First-principles data

[PET-MAD-S 1.6 (machine-learned potential)] C2 Si1 Zr1 (P3m1) (remark: doubtful: the cell is unstable against strain in DFT): c44 = 52.32 GPa, Poisson's ratio ν_H in the Hill approximation = 0.286, polycrystalline longitudinal sound velocity = 7.853 km s⁻¹, transverse acoustic velocity v_T in polycrystalline form = 4.298 km s⁻¹, Debye temperature from elastic constants = 601.1 K
[r²SCAN+SOC] Cu1 S2 Sb1 (R-3m): ΔE_f = -0.14 eV/atom [expt.: Cu1 S2 Sb1 (Pnma): formation enthalpy -126.9 kJ/mol (powder, 298 K, EMF with a Cu+ solid electrolyte)]
[DFT (PBEsol)] SnSiO4 (C2/m), -2% biaxial strain in the (100) plane (remark: doubtful): m_h* (harmonic average over directions) = 3.201 m_e
[GFN1-xTB (tight binding)] Co2 Ni1 Ru1 Si8 (P4/mmm) (remark: doubtful: it relaxed to a cell whose proportions differ from the given one's by over 8%): c44 = 47.81 GPa, Poisson's ratio ν_H in the Hill approximation = 0.395, polycrystalline longitudinal sound velocity = 6.048 km s⁻¹, transverse acoustic velocity v_T in polycrystalline form = 2.522 km s⁻¹, Debye temperature from elastic constants = 346.3 K
[PBE+D3(BJ)] Al4Se3S (P3m1), -1% uniaxial strain along [11-20]: strain averaged over the two transverse directions = 0.220 %
[DFT (PBEsol)] Au3 Ni3 Sn2 (Pm): ΔE_f = -0.08 eV/atom
[DFT (PBE)] Hf1 O12 Pb4 Sn2 Zr1 (Amm2), under biaxial strain of +1% in the (100) plane: calculated minimum vertical band gap = 2.186 eV
[GFN1-xTB (tight binding)] Ge3 Si2 Sn1 (Cm), ordered Imm2 structure: average volume per atom = 24.4 Å3/atom
[DFT (PBE)] Al1 Ga2 Sb3 (P3m1), under biaxial strain of -0.8% in the (0001) plane: unit-cell parameter a = 4.348 angstrom, cell length c = 21.74 angstrom, mass density = 4.961 g/cm3, average nearest-neighbor distance ⟨d_NN⟩ = 2.675 angstrom, d_min(Sb–first shell) = 2.673 angstrom, maximum distance from Sb to its first-shell neighbors = 2.705 angstrom
[DFT (PBEsol)] O10 Ta3 V1 (Amm2), shear strain of +1.5% between the [001] and [100] directions (remark: doubtful): d_min(O–first shell) = 1.685 angstrom
[DFT-LDA] Cd1 Ga2 Pb2 (Cmmm): density of states within about 0.2 eV of the Fermi energy = 0.489 states/eV per atom
[r2SCAN meta-GGA] Ga3Al3As2Sb4 (Cm): m_h* (harmonic average over directions) = 0.180 m_e